DFT results

crystal; space group; system; functional; remark; result; experiment
orthorhombic Nb2O5; Pmmn; using the V2O5 cell parameters; PBE+D3(BJ); -; "mean NN distance 1.814 Å; average of the 5 shortest interatomic distances from the Nb site 1.918 Å"; -
In2NSb; R3m; -; PBE+D3; -; atomic volume 25 Å^3/atom; -
GeSb2Te4; -; 2D form, +0.5% in-plane uniaxial strain perpendicular to the shortest lattice vector; DFT (r2SCAN); doubtful; IP 4.7 eV; -
monoclinic ordered Hg0.5Zn0.5S; Cm; +3% uniaxial strain parallel to [010]; DFT (r2SCAN); -; electron band mass 0.11 m0; -
tetragonal RuNiCu; I4mm; +1.5% uniaxial strain parallel to [100]; PET-MAD-S 1.6 (machine-learned potential); -; atomic volume 12 Å^3/atom; -
monoclinic Hf3S4Se2; Cm; -0.5% biaxial strain parallel to (010); PBE+D3(BJ); -; calculated direct gap Eg,dir 0.907 eV; -
trigonal Mg3Sb2; P-3m1; -; DFT-PBEsol; -; "elastic tensor component C44 17.55 GPa; isotropic Poisson ratio (VRH) 0.311; polycrystalline longitudinal elastic wave velocity vl 4.190 km/s; transverse sound velocity vt of the polycrystalline aggregate 2.196 km/s; Debye temperature ΘD from the average sound velocity 246.1 K"; longitudinal speed of sound = 3.794 km/s (polycrystal, resonant ultrasound spectroscopy), transverse speed of sound = 1.984 km/s (polycrystal, resonant ultrasound spectroscopy), Debye temperature = 241 K (single crystal, calorimetric, T^3 term of low-temperature heat capacity)
RuPt5GeSi5; Pm; -; DFT-PBEsol; doubtful: it includes the strain energy of another functional's geometry; formation energy -0.6 eV/atom; -
tetragonal Pb2SnTiO6; P4mm; -; DFT-PBEsol; -; "harmonic average of the effective mass of holes over crystal directions 0.591 m0; total energy with respect to the P4/mmm structure -31.59 meV atom⁻¹"; -
trigonal SnReSe4; P-3m1; -; rev-vdW-DF2; -; "theoretical density 7.401 g/cm^3; mean NN distance 2.633 Å; lattice parameter a 3.699 Å; c lattice constant 11.76 Å; average of the 6 shortest interatomic distances from the Re site 2.563 Å"; -
WB4; Immm; -; AM05; -; average DOS within approximately ±0.2 eV of the Fermi level 0.078 states/eV per atom; -
orthorhombic Mo3SnS8; Imm2; -; GFN1-xTB (tight binding); doubtful: it relaxed to a cell whose proportions differ from the given one's by over 8%; average DOS within approximately ±0.4 eV of the Fermi level 0.178 states/eV per atom; -
TaNbRu5Ir; Pmm2; -; AM05; -; atomic volume 14 Å^3/atom; -
SnSi7C8; Pm; +2.25% shear strain between [010] and [001]; DFT-PBEsol; -; harmonic average of the effective mass of holes over crystal directions 0.655 m0; -
orthorhombic Rb2TaNbO6; Pmm2; under an applied pressure of 10 GPa; DFT (r2SCAN); -; "lattice parameter a 3.973 Å; lattice parameter b 5.638 Å; c lattice constant 5.642 Å; theoretical density 7.106 g/cm^3; mean NN distance 2.112 Å; min. Nb–1NN distance 1.927 Å"; -
AlB3N4; Imm2; -; r²SCAN+D3(BJ); -; "lattice parameter a 2.631 Å; lattice parameter b 13.36 Å; c lattice constant 4.689 Å; theoretical density 2.326 g/cm^3; mean NN distance 1.495 Å"; -